compound & space group & case & method & remark & result & observed \\
\hline
(010)-oriented WRuO$_4$ surface & Cmmm & 6.8 Å thick & PW91 & - & electronic density of states near the Fermi level (within about 0.2 eV) 0.617 states/eV per atom & - \\
AlGaAs2 & Cm & - & DFT (LDA) & - & cell parameter a 6.881 angstrom; cell parameter along the b axis 11.91 angstrom; cell length c 6.542 angstrom & - \\
Sc4Au4SnGe3 & P-43m & - & SCAN & - & average volume per atom 20.4 Å³ per atom & - \\
InTe (indium(II) telluride) & I4/mcm & P-for-Te substitution (P$_{\mathrm{Te}}$), (001)-oriented, in-plane biaxial strain of +1%, 1 of 16 sites doped & DFT-PBE & doubtful: it includes the strain energy of another functional's geometry & energy of substitution 1.03 eV & - \\
As2Se3 & - & sheet & PW91 & - & IP 5.08 eV & - \\
Mn$_2$SSe & P3m1 & - & PET-OMat-S (machine-learned potential) & not the ground state & G$_{VRH}$ 17.63 GPa; Young's modulus (Voigt–Reuss–Hill average) 47.44 GPa; elastic stiffness coefficient c$_{11}$ 73.88 GPa; elastic stiffness coefficient c$_{12}$ 35.00 GPa; elastic stiffness coefficient c$_{13}$ 41.03 GPa; elastic stiffness coefficient c$_{33}$ 81.33 GPa & - \\
FeSe (ferrous selenide) & - & As-for-Se substitution (As$_{\mathrm{Se}}$) in a sheet, dopant: As, 25% & DFT-PBEsol & doubtful & work function φ 4.47 eV & - \\
Hf$_2$CuAl$_3$ & R$\bar{3}$m & Pb-for-Al substitution (Pb$_{\mathrm{Al}}$), sublattice concentration 1/12 & PET-MAD-S 1.6 (machine-learned potential) & - & energy of substitution 1.82 eV & - \\
ZrNb3Si2C6 & P3m1 & - & DFT-r2SCAN & - & formation energy from the elements -0.12 eV/atom & - \\
SbPO$_4$ (antimony(III) phosphate) & P2$_1$/m & (010) facet, 18.2 Å thick & PBE+D3 & - & conduction band minimum below the vacuum level 3.19 eV & - \\
HfZrSi$_2$S$_2$ & Imma & - & DFT-PBEsol & - & density ρ 6.589 g/cm³; average distance from each atom to its closest neighbor 2.576 angstrom; cell parameter a 4.949 angstrom; cell parameter along the b axis 4.949 angstrom; cell length c 16.05 angstrom; average nearest-neighbor distance around Zr (CN = 9) 2.719 angstrom & - \\
PdAu2AgCu2Sn2 & Pm & - & WC & - & average volume per atom 16.8 Å³ per atom & - \\
Li2PtGa & F-43m & (110) surface, 6.3 Å film & DFT-PBE & - & electronic density of states near the Fermi level (within about 0.2 eV) 0.428 states/eV per atom & - \\
RbKZn$_2$F$_6$ & Fm$\bar{3}$m & - & PET-MAD-S 1.6 (machine-learned potential) & - & average volume per atom 13.5 Å³ per atom & - \\
Ga$_2$TeSe & P$\bar{3}$m1 & nanosheet, 1-layer slab & r²SCAN+D3(BJ) & doubtful & IP 5.35 eV & - \\
W$_2$Se$_3$S & Cm & - & PBE+D3(BJ) & - & cell parameter a 11.26 angstrom; cell parameter along the b axis 6.499 angstrom; cell length c 7.344 angstrom; density ρ 9.122 g/cm³; average distance from each atom to its closest neighbor 2.469 angstrom; conventional unit cell angle β 120.4 ° & - \\
SnGeHf2O8 & Imm2 & - & DFT-PBEsol & - & average volume per atom 11.7 Å³ per atom & - \\
InGa3AsPSb2 & Cm & (010) surface, 10.5 Å film & DFT-PBEsol & - & average distance from each atom to its closest neighbor 2.467 angstrom; film thickness measured between the outermost atomic centers 9.190 angstrom; smallest interatomic separation 2.331 angstrom & - \\
CePtSi2 & Cmcm & (001) surface, 6.4 Å film & DFT-PBE & - & work function φ 3.96 eV & - \\
Ge$_2$SSe & - & Al-for-Ge substitution (Al$_{\mathrm{Ge}}$) (next to 2 S and 1 Se) in a sheet, dopant: Al, 25% & LAK & - & largest atomic spin magnetic moment 0.241 μ_B & - \\
Sc$_3$In$_2$N$_5$ & Immm & Ti-for-Sc substitution (Ti$_{\mathrm{Sc}}$) (site 1 of 2), sublattice concentration 1/9 & DFT (LDA) & - & cell parameter a 3.180 angstrom; cell parameter along the b axis 4.506 angstrom; cell length c 15.87 angstrom; average bond length at the dopant site (6 nearest neighbors) 2.152 angstrom; per-atom volume change ΔV/V$_0$ -0.981 % & - \\
CoCu & P-6m2 & - & MEAM (force field) & - & G$_{VRH}$ 63.60 GPa; Young's modulus (Voigt–Reuss–Hill average) 172.3 GPa; elastic stiffness coefficient c$_{11}$ 297.4 GPa; elastic stiffness coefficient c$_{12}$ 152.3 GPa; elastic stiffness coefficient c$_{13}$ 146.6 GPa; elastic stiffness coefficient c$_{33}$ 287.8 GPa & - \\
(001)-oriented FeNi$_4$ surface & Immm & 6.1 Å thick & MEAM (force field) & - & E$_{surf}$ 2.04 J m-2 & - \\
G-phase Mn$_6$Ni$_{16}$Ge$_7$ & - & Pb-for-Ge substitution (Pb$_{\mathrm{Ge}}$) (site 1 of 2), sublattice concentration 1/7 & DFT-PBEsol & - & cell parameter a 11.32 angstrom; average bond length at the dopant site (8 nearest neighbors) 2.446 angstrom; per-atom volume change ΔV/V$_0$ 3.741 % & - \\
CoNiCu & Imm2 & - & DFT-PBEsol & - & electronic density of states near the Fermi level (within about 0.2 eV) 1.241 states/eV per atom; average Fermi velocity 2.247 10⁵ m/s; DOS spin polarization near E$_F$ -73.85 %; largest atomic spin magnetic moment 1.689 μ_B & - \\
(11$\bar{2}$0)-oriented Sr$_2$F$_3$Cl surface & R3m & 4.2 Å thick & PBE0@PBE & - & calculated direct band gap 7.252 eV & - \\
(010)-oriented orthorhombic cesium lead tribromide surface & - & 4.5 Å thick & PBE+D3(BJ) & - & IP 6.19 eV & CsPbBr3 (Pnma): ionisation energy = 5.8 eV (film) \\
Ba$_2$Si (dibarium silicide) & Fm$\bar{3}$m & (111) facet, 9.3 Å thick & DFT-r2SCAN & - & E$_{surf}$ 0.34 J m-2 & - \\
MgCdZn$_3$O$_5$ & Cm & - & DFT-PBE & - & formation energy from the elements -1.63 eV/atom & - \\
Co$_3$Ir & Pm$\bar{3}$m & - & DFT (LDA) & doubtful: it includes the strain energy of another functional's geometry & formation energy from the elements 0.05 eV/atom & - \\
C (carbon) & Fd$\bar{3}$m & (111) facet, 12.3 Å film with H-terminated surfaces & DFT-HSE06 & - & calculated direct band gap 3.322 eV & bulk C (diamond, Fd-3m): smallest direct gap = 7.3 eV (Γ25'v to Γ15c) \\
Hg$_3$Bi$_2$S$_2$Cl$_8$ & C2/m & - & r²SCAN+D3(BJ) & - & cell parameter a 13.03 angstrom; cell parameter along the b axis 7.428 angstrom; cell length c 9.296 angstrom; density ρ 5.677 g/cm³; average distance from each atom to its closest neighbor 2.586 angstrom; conventional unit cell angle β 117.2 ° & a = 12.938, b = 7.383, c = 9.261 Å (on the paper's own axes); Hg3Bi2S2Cl8 (monoclinic): density = 5.744 g/cm³ (X-ray density) \\